Computed values

Compound	Space group	System	Method	Result	experiment
C<sub>3</sub>H<sub>20</sub>N<sub>4</sub>S<sub>10</sub>	Fmm2	-	PBEsol+D3(BJ)	calculated minimum direct band gap 1.517 eV	-
BeCd2SSe2	Cm	-	DD-RSH-CAM	calculated minimum direct band gap 2.735 eV	-
Cl1 Hf1 I3	P6<sub>3</sub>mc	keeping the TiClI<sub>3</sub> lattice	vdW-DF	calculated minimum direct band gap 2.833 eV	-
LiNbIrTl	F-43m	on the lattice of LiNbIrAl	HSE12	calculated minimum direct band gap 1.899 eV; direction-averaged hole mass m<sub>h</sub> (harmonic mean) 0.274 m₀	-
Hg3 Mg1 Se3 Te1	Amm2	-	HSEsol	calculated minimum direct band gap 0.300 eV; direction-averaged hole mass m<sub>h</sub> (harmonic mean) 0.083 m₀	-
NaCN	Cc	at 0.5 GPa	DD-r2SCANH	calculated minimum direct band gap 9.689 eV	-
Ge1 O6 Pb1 S1	P312	-	DFT-HSE06	calculated minimum direct band gap 4.818 eV; direction-averaged hole mass m<sub>h</sub> (harmonic mean) 0.561 m₀	-
C2 N2 Te3	Pnma	-	DD-RSH-CAM	calculated minimum direct band gap 2.957 eV	-
Cd1 Se5 Sn4	I4/m	3 GPa	DFT-HSE06	calculated minimum direct band gap 0.351 eV	-
Cd2 Hg4 S5 Se1	P3m1	-	r2SCANh	calculated minimum direct band gap 0.652 eV	-
Br2 Cd1	-	2D form	DFT (LDA)	calculated minimum direct band gap 3.312 eV	-
brannerite-type ZnV<sub>2</sub>O<sub>6</sub>	-	-	DFT-r2SCAN	calculated minimum direct band gap 2.508 eV	smallest direct gap = 2.6 eV (powder, diffuse reflectance)
Pb7 S2 Se2 Te3	C2/m	-	DFT-HSE06	calculated minimum direct band gap 0.874 eV	-
Br1 I3 Mg4 S2	Cm	keeping the Mg<sub>4</sub>Se<sub>2</sub>I<sub>3</sub>Br lattice	HISS	calculated minimum direct band gap 3.960 eV; direction-averaged hole mass m<sub>h</sub> (harmonic mean) 0.575 m₀	-
Au1 O7 S2 Ta1	Cmcm	-	evGW@r2SCAN	calculated minimum direct band gap 4.095 eV; median energy of optical transitions 10.48 eV	-
CsKPdSe2	Imm2	-	DFT-HSE06	calculated minimum direct band gap 2.466 eV; direction-averaged hole mass m<sub>h</sub> (harmonic mean) 0.779 m₀	-